{"formula": "lithium niobium sulfide (LiNbS₃)", "sg": "R3̄", "case": "(112̄0) surface plane, 9.2 Å thick film", "xc": "HSE06@PBE", "ionization potential (IP) [eV]": 6.73}
{"formula": "rutile manganese dioxide", "case": "(001) surface plane, 7.1 Å thick film", "xc": "CHGNet 0.3.0 (machine-learned potential)", "remark": "not the ground state", "surface energy γ [J m⁻²]": 1.38}
{"formula": "molybdenum rhenium sulfide (Mo₃ReS₈)", "sg": "Pmm2", "case": "substitutional chlorine on the sulfur site (site 4 of 4), 1 in every 16 substituted", "xc": "LDA", "remark": "doubtful", "electronic density of states near the Fermi level (within about 0.4 eV) [states/eV per atom]": 0.353}
{"formula": "germanane (germanium monohydride)", "sg": "P3̄m1", "case": "atomically thin sheet, number of layers: 2", "xc": "r2SCAN+rVV10", "electron affinity χ [eV]": 3.55}
{"formula": "Ta₂MoCN₂", "sg": "Amm2", "case": "(010) surface plane, 13.6 Å thick film", "xc": "SevenNet-l3i5 (machine-learned potential)", "surface energy γ [J m⁻²]": 2.59}
{"formula": "ZrTiN₂O", "sg": "Cc", "case": "(010) surface plane, 5.4 Å thick film", "xc": "PBE", "average nearest-neighbor distance ⟨d_NN⟩ [Å]": 1.950, "distance between the top and bottom atomic planes of the slab [Å]": 4.427, "closest atom–atom distance [Å]": 1.845}
{"formula": "ordered Hf₀.₅Ti₀.₅S₂", "sg": "P2₁2₁2", "xc": "WC", "remark": "doubtful: the gap is so narrow that the bands may be inverted", "direction-averaged hole mass m_h (harmonic mean) [m₀]": 0.166}
{"formula": "diamond-cubic Ge", "sg": "Fd-3m", "case": "(311) surface, 7.0 Å film, hydrogen-capped", "xc": "PBE", "z_max − z_min of the non-H nuclei in the slab [Å]": 5.545, "d_min (non-H atoms only) [Å]": 2.464}
{"formula": "Al₆P₄SbAs", "sg": "Cm", "xc": "PBEsol", "ΔE_f [eV/atom]": -0.45}
{"formula": "Mg4ZnO5", "sg": "Immm", "case": "(010) surface, 8.4 Å film", "xc": "SevenNet-0 (machine-learned potential)", "surface energy γ [J m⁻²]": 0.81}
{"formula": "hexagonal germanium oxide", "case": "(0001) surface plane, 7.6 Å thick film", "xc": "PBE+D3(BJ)", "ionization potential (IP) [eV]": 8.20}
{"formula": "CdZn₅S₃O₃", "sg": "P3m1", "xc": "LDA", "density [g cm⁻³]": 5.205, "average nearest-neighbor distance ⟨d_NN⟩ [Å]": 2.051, "lattice parameter a [Å]": 3.529, "c lattice constant [Å]": 17.26, "O–neighbour distance averaged over the 4 closest atoms [Å]": 2.071, "S–neighbour distance averaged over the 4 closest atoms [Å]": 2.261}
{"formula": "face-centered cubic metallic lead", "experiment": "volume 30.33 Å³/atom (diffraction)", "xc": "EAM (force field)", "atomic volume [Å³/atom]": 30.3}
{"formula": "Ruddlesden-Popper barium orthostannate", "case": "(001) surface plane, 13.3 Å thick film", "xc": "HSE06@PBE", "calculated minimum direct band gap [eV]": 4.022}
{"formula": "platinum palladium selenide (PtPdSe₄)", "sg": "P2₁/c", "case": "(001) surface plane, 5.9 Å thick film", "xc": "PET-OMAD-S (machine-learned potential)", "surface energy γ [J m⁻²]": 0.43}
{"formula": "Al₈N₂As₄SbP", "sg": "Fmm2", "xc": "PBEsol", "ΔE_f [eV/atom]": -0.42}
{"formula": "Al₂B₃As₅", "sg": "Cm", "xc": "PBEsol", "ΔE_f [eV/atom]": -0.02}
{"formula": "orthorhombic tridymite (silicon dioxide)", "sg": "C222₁", "case": "(110) surface plane, 13.1 Å thick film", "experiment": "bulk SiO2 (quartz, P3121): band gap 9.0 eV (approximate)", "xc": "HSE06@PBE", "calculated E_g [eV]": 3.95}
{"formula": "Ba₄Zr₃SnP₄Cl₄", "case": "atomically thin sheet", "xc": "SevenNet-l3i5 (machine-learned potential)", "ΔE_f [eV/atom]": -1.14}
{"formula": "yttrium tantalum niobium oxide (Y₂TaNbO₈)", "sg": "P2", "case": "neutral niobium on the yttrium site (site 2 of 2), vs. pure elements, 24 atoms/cell", "xc": "PBEsol", "remark": "doubtful: it includes the strain energy of another functional's geometry", "formation energy E_f [eV]": 5.53}
{"formula": "cadmium manganese telluride (Cd₂Mn₃Te₅)", "sg": "Cm", "case": "substitutional bismuth on the manganese site (site 3 of 3), 1 in every 9 substituted", "xc": "PBE", "remark": "not the ground state", "M_tot per cell [μB]": 38.99, "largest atomic spin magnetic moment [μB]": 4.286}
{"formula": "intermetallic Ru₂CoNiAl₄", "sg": "R3̄m", "case": "substitutional palladium on the ruthenium site, 1 in every 8 substituted", "xc": "PBE", "electronic density of states near the Fermi level (within about 0.4 eV) [states/eV per atom]": 0.288}
{"formula": "cesium manganese phosphide (CsMn₂P₂)", "sg": "I4/mmm", "experiment": "ordered moment 2.94 μB (for Mn, at 3.5 K, by neutron diffraction, on a powder)", "xc": "LDA", "electronic density of states near the Fermi level (within about 0.2 eV) [states/eV per atom]": 0.772, "spin polarization near the Fermi level [%]": -67.56, "largest atomic spin magnetic moment [μB]": 1.719}
{"formula": "In3GaP4", "sg": "Pm", "experiment": "In0.75Ga0.25P (P63mc): band gap 1.6 eV (nanostructure, 10 K, photoluminescence assigned to band-to-band emission)", "xc": "r2SCAN", "calculated E_g [eV]": 1.07}
{"formula": "SrZrB4C4", "sg": "P4/m", "case": "Ba substituting for Sr, 1 in 4", "xc": "LDA", "remark": "doubtful: it includes the strain energy of another functional's geometry", "energy of substitution [eV]": 1.37}
{"formula": "monoclinic gallium sesquisulfide", "case": "(010) surface plane, 6.4 Å thick film", "xc": "MACE-MPA-0 (machine-learned potential)", "surface energy γ [J m⁻²]": 0.37}
{"formula": "sodium molybdenum oxide (NaMoO₂)", "sg": "R3̄m", "case": "(112̄0) surface plane, 8.5 Å thick film", "xc": "PBEsol", "surface energy γ [J m⁻²]": 1.26}
{"formula": "cesium hexachlorostannate(IV)", "sg": "Fm3̄m", "case": "neutral vacancy on the chlorine sublattice, supercell of 36 atoms", "experiment": "undoped Cs2SnCl6 (Fm-3m): optical gap 4.39 eV (powder, UV-vis absorption edge)", "xc": "PBEsol", "remark": "doubtful: the moment doesn't fit the electron count, so bands are partly filled on this k-mesh", "calculated widest DOS gap near the Fermi level E_F [eV]": 1.666, "calculated E_LUMO − E_HOMO [eV]": 0.000}
{"formula": "molybdenum mononitride", "sg": "Amm2", "case": "substitutional tungsten on the molybdenum site, (101̄0)-oriented, in-plane biaxial strain of -3%, 1 of 16 sites doped", "xc": "r2SCAN", "electronic density of states near the Fermi level (within about 0.4 eV) [states/eV per atom]": 0.514}
{"formula": "Zr2CN", "sg": "P4/mmm", "xc": "PBEsol", "atomic volume [Å³/atom]": 12.3}
{"formula": "Ti2NbCN2", "sg": "Imm2", "xc": "PBEsol", "electronic density of states near the Fermi level (within about 0.4 eV) [states/eV per atom]": 0.370}
{"formula": "ordered Sc₀.₅In₀.₅N", "sg": "I4₁/amd", "case": "(001) surface plane, 6.8 Å thick film", "xc": "LDA", "electron affinity χ [eV]": 4.14}